{"formula": "TlF", "sg": "Cmcm", "xc": "r2SCAN+rVV10", "volume [Å³ per atom]": 25, "measured": "TlF (Pma2): volume = 20.52 Å³/atom (diffraction)"}
{"formula": "Pd1 Tl1", "sg": "No. 191", "xc": "r2SCAN+rVV10", "volume [Å³ per atom]": 21}
{"formula": "Al1 Cd4 Li1 Sc2", "sg": "No. 123", "xc": "PBEsol", "density [g/cm³]": 6.21, "states at Fermi level [per eV per atom]": 0.33}
{"formula": "hexagonal barium dichloride", "xc": "r2SCAN+rVV10", "net moment [μB per atom]": 0.0}
{"formula": "Ga1 Nb1 O6 Pb2", "sg": "No. 38", "xc": "r²SCAN", "mean electron mass [electron masses]": 1.69}
{"formula": "Al3 Ca2 Zn1", "sg": "No. 166", "xc": "r²SCAN", "volume [Å³ per atom]": 21}
{"formula": "ordered Na0.5Li2.5Sn", "sg": "No. 141", "xc": "r²SCAN", "density [g/cm³]": 3.20, "energy above competing phases [meV/atom]": 28, "cohesive energy [eV/atom]": 2.31, "states at Fermi level [per eV per atom]": 0.39}
{"formula": "Hg1 Mg2 Sr2", "sg": "No. 71", "xc": "r²SCAN", "volume [Å³ per atom]": 33}
{"formula": "Br2 Cd3 S2", "sg": "No. 166", "xc": "HSE06+D3", "calculated least direct gap [eV]": 2.36, "density [g/cm³]": 5.82, "energy above competing phases [meV/atom]": 32}
{"formula": "Pb1 Po6 Te2", "sg": "No. 148", "xc": "r²SCAN", "density [g/cm³]": 8.78, "energy above competing phases [meV/atom]": 111, "cohesive energy [eV/atom]": 2.29, "states at Fermi level [per eV per atom]": 0.55}
{"formula": "CaMn2Bi2", "sg": "P-3m1", "xc": "r2SCAN+rVV10", "energy of formation [eV per atom]": -0.4}
{"formula": "P4 Ru1 Si4", "sg": "No. 1", "xc": "r2SCAN+rVV10", "volume [Å³ per atom]": 17}
{"formula": "1T-RhTe2", "sg": "P-3m1", "xc": "isotropic Eliashberg theory in r2SCAN", "superconducting temperature by isotropic Eliashberg theory in r2SCAN [K]": 4.0, "measured": "RhTe2 (phase not stated): superconducting temperature = 1.52 K"}
{"formula": "Cl2 Lu2 Rh1", "sg": "No. 164", "xc": "r2SCAN+rVV10", "volume [Å³ per atom]": 23}
{"formula": "C1 N2 Sc4 Sn1", "sg": "No. 156", "xc": "r²SCAN", "density [g/cm³]": 4.78, "energy above competing phases [meV/atom]": 53, "cohesive energy [eV/atom]": 5.98, "states at Fermi level [per eV per atom]": 0.24}
{"formula": "CdIn2S4", "sg": "Fd-3m", "xc": "r²SCAN", "highest vibration at Γ, without the longitudinal shift [cm⁻¹]": 358, "frequency of the strongest infrared line [cm⁻¹]": 211, "share of the strongest infrared line in the strength of all [%]": 76, "strength of the strongest infrared line [km/mol per formula unit]": 2145, "strength per volume of all the infrared lines [km/mol per Å³]": 17.37, "measured": "highest zone-centre phonon = 374 cm⁻¹ (spinel, 76 K, A1g, Raman)"}
{"formula": "KCuTe", "sg": "P63/mmc", "case": "temperature: 600, doping: 20", "xc": "a constant relaxation time in r2SCAN with spin-orbit coupling", "Seebeck coefficient with 10²⁰ electrons per cm³ at 600 K from the bands alone [μV/K]": -115, "Seebeck coefficient with 10²⁰ holes per cm³ at 600 K from the bands alone [μV/K]": 158}
{"formula": "CaScSbTe", "sg": "P4/mmm", "xc": "r2SCAN+rVV10", "density [g/cm³]": 4.92, "energy above competing phases [meV/atom]": 132, "cohesive energy [eV/atom]": 4.33, "states at Fermi level [per eV per atom]": 0.04}
{"formula": "Ag1 Sr1", "sg": "No. 62", "xc": "r2SCAN+rVV10", "highest plasma frequency of any direction [eV]": 3.79, "difference between the highest and the lowest plasma frequency [eV]": 0.88}
{"formula": "Au1 Li1 Sb1", "sg": "No. 216", "xc": "PBEsol with the coupling to phonons", "Sommerfeld coefficient γ [mJ/(mol K²)]": 3.80}
{"formula": "Pt4ZnInSi", "sg": "P4/mmm", "xc": "r²SCAN", "volume [Å³ per atom]": 16}
{"formula": "TmPd2Si2", "sg": "I4/mmm", "xc": "r²SCAN", "remark": "4f moments left out", "net moment [μB per atom]": 0.0}
{"formula": "Co2 Li1 Se4", "sg": "No. 164", "xc": "PBE", "energy of formation [eV per atom]": -0.5}
{"formula": "N2 Se3 Tb4", "sg": "No. 12", "xc": "r2SCAN+rVV10", "energy of formation [eV per atom]": -2.1}
{"formula": "lanthanum orthovanadate", "sg": "No. 14", "xc": "r²SCAN", "energy of formation [eV per atom]": -3.3}
{"formula": "In1 Pd2 Tl1", "sg": "No. 225", "xc": "r²SCAN", "density [g/cm³]": 12.07, "energy above competing phases [meV/atom]": 98, "cohesive energy [eV/atom]": 3.50, "states at Fermi level [per eV per atom]": 0.29}
{"formula": "Sc2OsAg", "sg": "Fm-3m", "xc": "r²SCAN", "volume [Å³ per atom]": 18}
{"formula": "Ag1 Cl6 Nb1", "sg": "No. 149", "xc": "r2SCAN+rVV10", "density [g/cm³]": 3.30, "energy above competing phases [meV/atom]": 33, "cohesive energy [eV/atom]": 3.55}
{"formula": "C2 Ta1 Zr1", "sg": "No. 166", "xc": "isotropic Eliashberg theory in PBEsol", "superconducting temperature by isotropic Eliashberg theory [K]": 2.5}
{"formula": "Ge1 Si1 Ti1", "sg": "No. 63", "xc": "r²SCAN", "net moment [μB per atom]": 0.0}
{"formula": "Ca1 Pb3 S4", "sg": "No. 166", "xc": "r²SCAN", "energy of formation [eV per atom]": -1.1}
{"formula": "BaAuP", "sg": "P213", "xc": "r2SCAN+rVV10", "density-of-states mass of the electrons [mₑ]": 1.96, "electron mass in the lightest direction [mₑ]": 0.52, "electron mass in the heaviest direction [mₑ]": 0.52, "electrons' distance to the next band at their edge [eV]": 0.00, "density-of-states mass of the holes [mₑ]": 4.89, "hole mass in the lightest direction [mₑ]": 0.90}